Simulation summary

Calculations on cubic Zr<sub>3</sub>N<sub>4</sub> (biaxially strained by +2% in the (001) plane) with DFT-PBEsol (remark: without LO-TO splitting) yield a highest phonon wavenumber at q = 0 (without LO–TO splitting) of 644 1/cm. With DFT (r2SCAN), we obtain for LiCa4B3N6 in Im-3m (remark: without LO-TO splitting) a highest phonon wavenumber at q = 0 (without LO–TO splitting) of 1763 1/cm. Calculations on MgCdCo2O4 in R3m with SevenNet-l3i5 (machine-learned potential) (remark: not the ground state; without LO-TO splitting) yield a highest phonon wavenumber at q = 0 (without LO–TO splitting) of 560 1/cm. Calculations on GeSi<sub>9</sub>C<sub>2</sub> in Pmm2, #25 (uniaxial strain ε = +1.6% along [100]) with DFT (r2SCAN) (remark: without LO-TO splitting) yield a highest phonon wavenumber at q = 0 (without LO–TO splitting) of 624 1/cm. Calculations on RuCuAl<sub>2</sub> in Fm-3m, #225 with optB88-vdW (remark: without LO-TO splitting) yield a highest phonon wavenumber at q = 0 (without LO–TO splitting) of 318 1/cm. With DFT (r2SCAN), we obtain for Ba2Nb2O7 in C2/m (-3% uniaxial strain along [010]) (remark: without LO-TO splitting) a highest phonon wavenumber at q = 0 (without LO–TO splitting) of 888 1/cm. With SG4, we obtain for Hf<sub>2</sub>SiO in P6<sub>3</sub>/mmc, #194 (biaxially strained by +1.5% in the (0001) plane) (remark: without LO-TO splitting) a highest phonon wavenumber at q = 0 (without LO–TO splitting) of 453 1/cm. Calculations on zinc-blende GaN in F-43m, #216 (P = 4 GPa) with GFN1-xTB (tight binding) (remark: without LO-TO splitting) yield a highest phonon wavenumber at q = 0 (without LO–TO splitting) of 434 1/cm. In experiments on GaN (F-43m) at ambient pressure, the highest zone-centre phonon is 552 cm⁻¹. With DFT-PBEsol, we obtain for Zn₆SSeTe₄ in P3m1, trigonal (remark: without LO-TO splitting) a highest phonon wavenumber at q = 0 (without LO–TO splitting) of 309 1/cm. Calculations on Y<sub>3</sub>CoAl<sub>3</sub>Sn<sub>2</sub> in P-62m, #189 with HSE12s (remark: without LO-TO splitting) yield a highest phonon wavenumber at q = 0 (without LO–TO splitting) of 331 1/cm. With DFT-PBEsol, we obtain for SiC in P4<sub>2</sub>/mnm, #136 (uniaxial strain ε = -2% along [100]) (remark: without LO-TO splitting) a highest phonon wavenumber at q = 0 (without LO–TO splitting) of 912 1/cm. As measured, unstrained SiC (3-layer polytype, F-43m) has a highest zone-centre phonon of 795 cm⁻¹ (Raman). Calculations on CrB-type TaB with CHGNet 0.3.0 (machine-learned potential) (remark: without LO-TO splitting) yield a highest phonon wavenumber at q = 0 (without LO–TO splitting) of 336 1/cm. With DFT (r2SCAN), we obtain for In<sub>4</sub>Ga<sub>3</sub>AlAs<sub>8</sub> in P-4m2, #115 (remark: without LO-TO splitting) a highest phonon wavenumber at q = 0 (without LO–TO splitting) of 364 1/cm. Calculations on PtAu<sub>2</sub>Zn in P4mm, #99 with PET-OMat-S (machine-learned potential) (remark: without LO-TO splitting) yield a highest phonon wavenumber at q = 0 (without LO–TO splitting) of 190 1/cm. With PET-OMat-S (machine-learned potential), we obtain for Fe<sub>5</sub>Al<sub>4</sub>Si in P4/mmm, #123 (biaxially strained by -3% in the (110) plane) (remark: without LO-TO splitting) a highest phonon wavenumber at q = 0 (without LO–TO splitting) of 410 1/cm. With MACE-MPA-0 (machine-learned potential), we obtain for ZnIn<sub>2</sub>GeO<sub>6</sub> in R3, #146 (remark: without LO-TO splitting) a highest phonon wavenumber at q = 0 (without LO–TO splitting) of 602 1/cm. With DFT (r2SCAN), we obtain for Ca4La4IrRu in I4/mmm (+1% biaxial strain in the (001) plane) (remark: without LO-TO splitting) a highest phonon wavenumber at q = 0 (without LO–TO splitting) of 211 1/cm. Calculations on Cu<sub>3</sub>PSe<sub>4</sub> in P-43m, #215 with DFT-PBEsol (remark: without LO-TO splitting) yield a highest phonon wavenumber at q = 0 (without LO–TO splitting) of 309 1/cm. Calculations on Hg<sub>5</sub>S<sub>4</sub>Te in I-4, #82 with PET-OMat-S+D3(BJ) (machine-learned potential) (remark: without LO-TO splitting) yield a highest phonon wavenumber at q = 0 (without LO–TO splitting) of 269 1/cm. With DFT (r2SCAN), we obtain for GaAl2P3 in Cmc21 (remark: without LO-TO splitting) a highest phonon wavenumber at q = 0 (without LO–TO splitting) of 451 1/cm. With DFT-PBEsol, we obtain for antiperovskite Sr3PbO in Pm-3m (+2% biaxial strain in the (110) plane, other dimensions held) (remark: without LO-TO splitting) a highest phonon wavenumber at q = 0 (without LO–TO splitting) of 227 1/cm. Calculations on Rb2NaP in P63/mmc (-0.75% biaxial strain in the (0001) plane) with DFT-PBEsol (remark: without LO-TO splitting) yield a highest phonon wavenumber at q = 0 (without LO–TO splitting) of 178 1/cm. With DFT (r2SCAN), we obtain for CdZn<sub>2</sub>HgSeTe<sub>3</sub> in Cm, #8 (biaxially strained by +1% in the (001) plane) (remark: without LO-TO splitting) a highest phonon wavenumber at q = 0 (without LO–TO splitting) of 179 1/cm. Calculations on Cd<sub>3</sub>HgZn<sub>3</sub>S<sub>7</sub> in R3m, #160 with Stillinger-Weber (force field) (remark: without LO-TO splitting) yield a highest phonon wavenumber at q = 0 (without LO–TO splitting) of 448 1/cm. With PET-OMat-S (machine-learned potential), we obtain for MgIr<sub>3</sub> in Imm2, #44 (biaxially strained by -1.5% in the (001) plane) (remark: without LO-TO splitting) a highest phonon wavenumber at q = 0 (without LO–TO splitting) of 351 1/cm. With GFN1-xTB (tight binding), we obtain for c-TiS<sub>2</sub> (biaxially strained by -0.75% in the (110) plane) (remark: without LO-TO splitting) a highest phonon wavenumber at q = 0 (without LO–TO splitting) of 337 1/cm. Calculations on IrNiGe2 in Pmc21 with PET-OMat-S (machine-learned potential) (remark: without LO-TO splitting) yield a highest phonon wavenumber at q = 0 (without LO–TO splitting) of 259 1/cm. Calculations on L11 PtCu in R-3m, #166 with optB88-vdW (remark: without LO-TO splitting) yield a highest phonon wavenumber at q = 0 (without LO–TO splitting) of 230 1/cm. With PET-OMat-S (machine-learned potential), we obtain for CsRb<sub>2</sub>P in Fm-3m, #225 (in the CsRb<sub>2</sub>As lattice) (remark: without LO-TO splitting) a highest phonon wavenumber at q = 0 (without LO–TO splitting) of 83 1/cm. Calculations on LaEuPo<sub>2</sub> in P4/mmm, #123 (applied [001]–[100] shear of +1.5%) with DFT (r2SCAN) (remark: without LO-TO splitting) yield a highest phonon wavenumber at q = 0 (without LO–TO splitting) of 123 1/cm. Calculations on InGa<sub>3</sub>AlP<sub>5</sub> in R3m, #160 with hybrid DFT (HSE06) (remark: without LO-TO splitting) yield a highest phonon wavenumber at q = 0 (without LO–TO splitting) of 457 1/cm. Calculations on BaSrCd4In2Ga2 in Amm2 with PET-OMat-S (machine-learned potential) (remark: without LO-TO splitting) yield a highest phonon wavenumber at q = 0 (without LO–TO splitting) of 177 1/cm.